Calculated properties

Crystal & Symmetry & System & Method & Mean atomic volume [Å³/atom] & measured \\
\hline
BiGaNi$_{2}$ & Pmn2$_{1}$, orthorhombic & +1.6% biaxial strain in the (001) plane & MACE-MPA-0 (machine-learned potential) & 16.4 & - \\
orthorhombic Ca$_{2}$Si & - & -2% uniaxial strain along [010] & SevenNet-0+D3(BJ) (machine-learned potential) & 26.3 & - \\
CsCl-type AlRu & - & at 12 GPa & r2SCAN meta-GGA & 12.6 & AlRu (Pm-3m) at ambient pressure: volume = 13.39 Å³/atom (diffraction) \\
CGe$_{2}$Pb$_{3}$ & I$\bar{4}$m2, tetragonal & - & GGA-PBE & 28.1 & - \\
ScB3N4 & P-6m2 & - & rev-vdW-DF2 & 10.8 & - \\
Al$_{3}$Ga$_{2}$InN$_{6}$ & P3m1, trigonal & -2% uniaxial strain along [0001] & GGA-PBEsol & 11.4 & - \\
cubic Na$_{3}$Sb & Fm$\bar{3}$m, cubic & - & GGA-PBE & 26.8 & Na3Sb (P63/mmc): volume = 29.48 Å³/atom (diffraction) \\
Nb3Mo3AgAl & Pmm2 & -1.2% uniaxial strain along [010] & r2SCAN meta-GGA & 16.4 & - \\
LiPtSc$_{2}$ & Fm$\bar{3}$m, cubic & - & SevenNet-0 (machine-learned potential) & 18.1 & - \\
cubic O$_{3}$PbTi & - & started as Pm-3m & SCAN & 12.2 & O3PbTi (P4mm): volume = 12.68 Å³/atom (298 K, diffraction) \\
C$_{2}$NbSi & P6$_{3}$mc, hexagonal & - & PET-MAD-S 1.6 (machine-learned potential) & 12.3 & - \\
CoFeNi & Imm2, orthorhombic & - & PET-OMat-S (machine-learned potential) & 10.5 & - \\